First-principles data

Na3V6N11 (P4bm), -1% uniaxial strain along [100]; PBE0; computed band gap 2.40 eV
RbLaS₂ (#166), uniaxial strain ε = -1.6% along [0001]; DFT (PBEsol); computed band gap 2.52 eV; vs experimental value: RbLaS2 (R-3m): band gap = 3.84 eV (doped, band edge in photoluminescence excitation)
TiGeO₄ (#65); r2SCAN meta-GGA; computed band gap 1.71 eV
Ti₂CO₂ (#119), uniaxial strain ε = +2% along [100]; HSE06 hybrid DFT; computed band gap 1.83 eV
cubic CaF₂, +1% (111) biaxial strain, out-of-plane dimension fixed; GW (G0W0@PBE); computed band gap 10.81 eV; vs experimental value: unstrained CaF2 (Fm-3m): band gap = 11.8 eV
Sc₄InN₅ (#71), uniaxial strain ε = -1.2% along [001]; PBE0; computed band gap 2.34 eV
Zr₃Te₂S (#155), -0.8% isotropic strain within the (0001) plane; BLYP; computed band gap 0.00 eV
SnO₂ (#74); HSE06@PBE; computed band gap 3.48 eV; vs experimental value: SnO2 (P42/mnm): band gap = 3.6 eV (n-type)